DFT results

wurtzite GaN (P63mc), at 5 GPa; GW (G₀W₀@PBE); calculated band gap 3.07 eV [experiment: GaN (P63mc) at ambient pressure: band gap = 3.34 eV]
ordered Hf₀.₂₅Zr₀.₇₅O₂ (P4̄m2), under biaxial strain of +2.25% in the (100) plane; AM05; volume 11.4 Å³/atom
ordered Ba₀.₅Sr₀.₅ZrO₃ (I4̄2m); LDA; electron effective mass 0.69 m_e
ordered Mo₀.₅W₀.₅AlN₂ (P3m1); r2SCAN+rVV10; density of states within about 0.4 eV of the Fermi level 0.570 states/eV per atom
LiV₂O₄ (Fd3̄m), under biaxial strain of -1.5% in the (001) plane; PBEsol; density of states within about 0.4 eV of the Fermi level 0.608 states/eV per atom; spin polarisation near the Fermi level 66.18 %; largest spin moment on one atom 0.974 μB; energy relative to the unstrained cell 3.252 meV/atom; mean in-plane stress, positive in tension -3.521 GPa
Ge₄OS₃ (Pm), -1.6% uniaxial strain parallel to [010]; HSE06@PBE; calculated smallest direct gap 2.009 eV
hexagonal GeSb₂Te₄ (R3̄m); r2SCAN (remark: doubtful: it includes the strain energy of another functional's geometry); energy relative to the R3m structure 129.4 meV/atom
Ni₂InSb (Pmn2₁), +0.75% uniaxial strain parallel to [010]; PBE; longest distance from Ni to its first shell of neighbours 2.973 Å
BaSr₂Hf₃O₉ (P4/mmm); PBEsol; hole mass (harmonic mean over directions) 1.268 m_e
Pb₂HfSnO₆ (I4mm); PBEsol; volume 13.8 Å³/atom
ordered W₀.₅Mo₀.₅O₃ (P2₁), under biaxial strain of -2% in the (001) plane; PBEsol; longest distance from O to its first shell of neighbours 2.115 Å; strain normal to the (001) plane 3.067 %
CsPbClI₂ (Pmmm); WC; formation energy -1.49 eV/atom
Fe₇Ni (P6̄m2); MACE-MPA-0 (machine-learned potential) (remark: without LO-TO splitting); highest zone-center phonon 206 cm-1
SiC (P6₃/mmc); r2SCAN (remark: doubtful: it includes the strain energy of another functional's geometry); formation energy 0.50 eV/atom [experiment: SiC (phase not stated): formation enthalpy = -65.3 kJ/mol (298 K, marked uncertain)]
AuCuSnBi (P2/m), -1.6% uniaxial strain parallel to [010]; MACE-MPA-0 (machine-learned potential); energy relative to the unstrained cell 0.789 meV/atom; uniaxial stress, positive in tension -0.684 GPa
MoSi2-type Au2Al (I4/mmm); MS2; volume 16.0 Å³/atom
cubic InAs (F4̄3m), +1% uniaxial strain parallel to [111]; PBE; energy relative to the unstrained cell 0.731 meV/atom; uniaxial stress, positive in tension 0.797 GPa
Ca₃MnAl₂Si₃ (P6₃/mmc); PBE; volume 22.2 Å³/atom
CsCl-type NiMn; r2SCAN; volume 12.5 Å³/atom [experiment: volume = 13.23 Å³/atom (diffraction)]
BaGaGeH (P3m1), under biaxial strain of +4.5% in the (112̄0) plane; PBE+D3; energy relative to the unstrained cell 23.05 meV/atom; mean in-plane stress, positive in tension 3.339 GPa
LaPd2Ge2 (I4/mmm); r2SCAN; formation energy -0.90 eV/atom
FePtNi₆ (P4/mmm), +2% uniaxial strain parallel to [110]; PBE; volume 11.8 Å³/atom
NaPO₃ (R3̄c), under biaxial strain of -1.5% in the (0001) plane; PBE; energy relative to the unstrained cell 1.698 meV/atom; mean in-plane stress, positive in tension -1.113 GPa
In3GaYN5 (R3m); PBEsol (remark: doubtful: the gap is so narrow that the bands may be crossed or inverted); calculated smallest direct gap 0.140 eV